Calculated properties

Experimentally, CN (Pnnm) has a = 3.935 Å (single crystal, synchrotron single-crystal XRD, on the paper's own axes). When orthorhombic CN (Pnnm) is calculated with HSE06, the a-axis length is 3.912 Å, the b-axis lattice constant is 5.262 Å, the lattice parameter c is 2.357 Å, the calculated density is 3.562 g/cm^3, the average nearest-neighbour interatomic distance is 1.423 Å and the shortest C–X distance (X in the first shell) is 1.423 Å. We ran PBEsol on tetragonal Gd3AlO (P-4m2) and found that its a-axis length is 4.726 Å, its lattice parameter c is 4.728 Å, its calculated density is 8.094 g/cm^3 and its average nearest-neighbour interatomic distance is 2.558 Å. We ran r2SCAN on rhombohedral Sr2CuZn (R3m) and found that its a-axis length is 4.355 Å, its lattice parameter c is 23.97 Å, its calculated density is 3.849 g/cm^3, its average nearest-neighbour interatomic distance is 2.887 Å, its shortest Zn–X distance (X in the first shell) is 2.514 Å and its maximum distance from Zn to its first-shell neighbors is 2.514 Å. When rhombohedral Ti2GaB6 (R-3m) is calculated with r2SCAN, the a-axis length is 5.205 Å, the lattice parameter c is 10.04 Å, the calculated density is 4.872 g/cm^3 and the average nearest-neighbour interatomic distance is 1.953 Å. When trigonal Mg2Al2Te4Se (P-3m1) (+0.5% uniaxial strain along [1-100]) is calculated with HSE06+D3 (remark: doubtful: the cell may not be fully relaxed), the a-axis length is 4.143 Å, the lattice parameter c is 17.25 Å, the calculated density is 4.499 g/cm^3, the average nearest-neighbour interatomic distance is 2.650 Å and the average strain perpendicular to the loading direction is -0.229 %. When hexagonal YPdP (P63/mmc) (+3% biaxial strain in the (0001) plane) is calculated with r2SCAN, the a-axis length is 4.271 Å, the lattice parameter c is 7.359 Å, the calculated density is 6.465 g/cm^3, the average nearest-neighbour interatomic distance is 2.669 Å, the shortest Pd–X distance (X in the first shell) is 2.466 Å and the maximum distance from Pd to its first-shell neighbors is 2.466 Å. When orthorhombic LaOsSi3 (Fmm2) is calculated with r2SCAN (remark: doubtful: the k-mesh, or the interpolation on it, may be too coarse), the a-axis length is 6.051 Å and the b-axis lattice constant is 6.066 Å. When orthorhombic ordered Si0.5Ge0.125Sn0.375 (Pmm2) (at 2 GPa) is calculated with r2SCAN, the a-axis length is 4.131 Å, the b-axis lattice constant is 8.172 Å, the lattice parameter c is 5.875 Å, the calculated density is 4.530 g/cm^3, the average nearest-neighbour interatomic distance is 2.466 Å and the shortest Ge–X distance (X in the first shell) is 2.441 Å. We ran r2SCAN on orthorhombic BeHF (I212121) (-1% biaxial strain in the (100) plane) and found that its a-axis length is 4.058 Å, its b-axis lattice constant is 4.465 Å, its lattice parameter c is 6.731 Å, its calculated density is 1.580 g/cm^3, its average nearest-neighbour interatomic distance is 1.472 Å and its shortest F–X distance (X in the first shell) is 1.546 Å. When cubic La7In (Fm-3m) is calculated with r2SCAN, the a-axis length is 10.30 Å, the calculated density is 6.612 g/cm^3 and the average nearest-neighbour interatomic distance is 3.641 Å. When MgScNi4 (F-43m) is calculated with r2SCAN, the a-axis length is 6.786 Å, the calculated density is 6.462 g/cm^3, the average nearest-neighbour interatomic distance is 2.528 Å and the mean bond length at the Ni site for 6-fold coordination is 2.399 Å. We ran HSE06 on cubic ordered Sc0.75Al0.25N (Pm-3m) and found that its a-axis length is 4.411 Å, its calculated density is 4.217 g/cm^3, its average nearest-neighbour interatomic distance is 2.205 Å, its shortest Al–X distance (X in the first shell) is 2.205 Å and its maximum distance from Al to its first-shell neighbors is 2.205 Å.